Calculated properties

crystal & space group & system & measured & theory & volume [Å³ per atom] \\
\hline
MgTaPt6 & P4/mmm & - & - & DFT (r2SCAN) & 15 \\
In24CrSi11S36 & P1, no. 1 & - & - & r2SCAN+rVV10 & 25 \\
RbAg7Ta4Nb4O24 & I4mm, no. 107 & - & - & hybrid DFT (HSE06) & 13 \\
Hf32C16N & R-3m, no. 166 & non-spin-polarized & - & DFT (r2SCAN) & 16 \\
Gd3YO6 & Ia-3 & - & - & DFT (r2SCAN) & 16 \\
CaPtCd & Pnma, no. 62 & - & - & DFT (r2SCAN) & 22 \\
Ni3In7 & Im-3m, no. 229 & - & - & DFT (r2SCAN) & 19 \\
PdPt8 & I4/mmm, no. 139 & - & - & DFT (r2SCAN) & 15 \\
YAuBi & F-43m & - & - & DFT (r2SCAN) & 27 \\
CdZnTe2 & I-42d, no. 122 & non-spin-polarized & - & DFT (r2SCAN) & 32 \\
Ca5CdO6 & C2/m, no. 12 & - & - & DFT (r2SCAN) & 14 \\
NaZnAs & P4/nmm, no. 129 & - & - & DFT (r2SCAN) & 20 \\
Rb3AuSn4 & Pmmn, no. 59 & - & - & DFT (r2SCAN) & 40 \\
Rb2AgNbS4 & Fddd, no. 70 & - & volume = 29.60 Å³/atom (diffraction) & DFT (r2SCAN) & 30 \\
Ba2Pd2Ge & Fdd2, no. 43 & - & - & r2SCAN+rVV10 & 26 \\
Ba3LaIr2O9 & P63/mmc & - & - & DFT (PBEsol) & 15 \\
Sr24Nb15VO64 & R3m, no. 160 & - & - & DFT (r2SCAN) & 16 \\
ScTa3N6 & P21/m, no. 11 & - & - & DFT (r2SCAN) & 11 \\
GaSeS & P21/c, no. 14 & - & - & rev-vdW-DF2 & 24 \\
Rb2SrBr4 & Pbam & - & - & r2SCAN+rVV10 & 38 \\
Cs8AgCu16V7Se32 & P1, no. 1 & - & - & r2SCAN+rVV10 & 26 \\
Zr4AsTe5 & R-3m, no. 166 & - & - & DFT (r2SCAN) & 28 \\
rubidium tribromoplumbate (RbPbBr3) & Pnma, no. 62 & - & - & r2SCAN+rVV10 & 35 \\
SrMg7Ni16O32 & I-42m, no. 121 & - & - & r2SCAN+U & 10 \\